formula, symmetry, system, functional, remark, atomic volume [Å³ per atom], measured
trigonal Ga2NAs, P3m1, -, revPBE+D3(BJ), -, 16.9, -
trigonal TaW3S7Se, P3m1, -, GFN1-xTB (tight binding), -, 17.2, -
cubic Cu-In compound CuIn, Pm-3m, -, GGA-PBE, -, 17.8, -
orthorhombic Cu-Al compound CuAl5, Pmmn, under an applied pressure of 3 GPa, r²SCAN, -, 14.7, -
monoclinic In5PAs4, Cm, biaxially strained by -4.5% in the (001) plane, r²SCAN, -, 26.5, -
tetragonal In2AlNSb2, I-4m2, -, PET-OMAD-S (machine-learned potential), -, 25.2, -
orthorhombic tantalum niobium oxide (TaNb3O8), Pmmm, biaxially strained by +1.5% in the (001) plane, MACE-MPA-0 (machine-learned potential), -, 12.4, -
cubic Ni-W compound NiW2, Fm-3m, -, GGA-PBEsol, -, 15.5, -
B2Al2Sb3As, R3m, -, GGA-PBE, -, 22.8, -
trigonal BeZnSeTe, P3m1, -, PET-MAD-S 1.6 (machine-learned potential), -, 22.9, -
rhombohedral Ga2TeSe, R-3m, biaxially strained by -2% in the (11-20) plane, PET-OMat-S (machine-learned potential), -, 23.3, -
orthorhombic iron nickel boride (Fe3NiB4), Pmn21, biaxially strained by +0.75% in the (100) plane, SevenNet-0 (machine-learned potential), -, 8.0, -
rhombohedral scandium bismuth aluminum oxide (Sc2BiAlO6), R3, -, SevenNet-0 (machine-learned potential), -, 12.1, -
monoclinic Ge4S2SeTe, Cm, -1.5% strain applied along the [001] axis, RPBE, doubtful: it relaxed to a cell whose proportions differ from the given one's by over 8%, 26.1, -
rock-salt ScN, Fm-3m, biaxially strained by +3% in the (001) plane, GGA-PBE, -, 12.0, unstrained ScN (Fm-3m): volume 11.46 Å³/atom (diffraction)
tetragonal barium strontium titanium oxide (BaSrTi2O6), P4/mmm, biaxially strained by +2.4% in the (100) plane, rigid-ion Morse (force field), -, 12.7, -